{"formula": "CdInAsS", "sg": "Pmn21", "xc": "DFT-r2SCAN", "computed band gap [eV]": 0.51}
{"formula": "Y2Al3Si", "sg": "Pmm2", "xc": "DFT-r2SCAN", "computed band gap [eV]": 0.00}
{"formula": "CsZn4P3", "sg": "P4/mmm", "xc": "DD-r2SCANH with spin-orbit coupling", "computed band gap [eV]": 0.98}
{"formula": "Zn16Ge15SiAs8P24", "sg": "P1", "xc": "r2SCANh", "computed band gap [eV]": 1.85}
{"formula": "Mg2OSe", "sg": "P4/nmm", "xc": "DFT-HSE06", "computed band gap [eV]": 3.79}
{"formula": "Ag24NbP7Se32", "sg": "Cm", "xc": "r2SCANh", "computed band gap [eV]": 1.52}
{"formula": "Fe7PtN2", "sg": "P4/mmm", "xc": "DFT-r2SCAN", "computed band gap [eV]": 0.00}
{"formula": "Zn(N3)2", "sg": "C2", "xc": "DD-r2SCANH with spin-orbit coupling", "computed band gap [eV]": 6.73}
{"formula": "delta′-SrSiO3", "sg": "P21/c", "xc": "evGW0", "computed band gap [eV]": 8.18}
{"formula": "HoY3O6", "sg": "Ia-3", "xc": "DFT-HSE06", "remark": "4f levels left out", "computed band gap [eV]": 5.60}
{"formula": "Sn3WO6", "sg": "C2/c", "xc": "DFT-HSE06", "computed band gap [eV]": 1.91}
{"formula": "Ag2CdSiTeS3", "sg": "Cm", "xc": "DFT-HSE06", "computed band gap [eV]": 1.51}
{"formula": "Ca2OSe", "sg": "P4/nmm", "xc": "DFT-HSE06", "computed band gap [eV]": 3.49}
{"formula": "Er2Pd3In", "sg": "P-3m1", "xc": "DFT-r2SCAN", "remark": "4f levels left out", "computed band gap [eV]": 0.00}
{"formula": "RbNb3O8", "sg": "P21/m", "xc": "DD-r2SCANH with spin-orbit coupling", "computed band gap [eV]": 6.22}
{"formula": "AgAl7W12O48", "sg": "P1", "case": "nonmagnetic calculation", "xc": "DFT-r2SCAN", "computed band gap [eV]": 0.88}
{"formula": "Lu2Ge2O7", "sg": "C2/m", "case": "start: r²SCAN", "xc": "GW (G0W0 from r2SCAN)", "computed band gap [eV]": 6.62}
{"formula": "Mg8AlSn7As16", "sg": "I-4", "xc": "DFT-r2SCAN", "computed band gap [eV]": 0.00}
{"formula": "NbRh4In3", "sg": "Im-3m", "xc": "DFT-r2SCAN", "computed band gap [eV]": 0.00}
{"formula": "Ga3O3(AsO4)", "sg": "R3m", "xc": "DFT-HSE06", "computed band gap [eV]": 4.70}
{"formula": "RbCuZrSe3", "sg": "Cmcm", "xc": "DFT-HSE06", "computed band gap [eV]": 1.00, "experiment": "band gap 0.95 eV (diffuse reflectance)"}
{"formula": "InTaF6", "sg": "Fm-3m", "xc": "r2SCAN+rVV10", "computed band gap [eV]": 3.91}
{"formula": "Sr2MgUO6", "sg": "P21/c", "xc": "r2SCAN+rVV10", "computed band gap [eV]": 2.39}
{"formula": "ordered Hg0.5Cd0.5Te", "sg": "P-4m2", "xc": "HSEsol", "computed band gap [eV]": 0.67}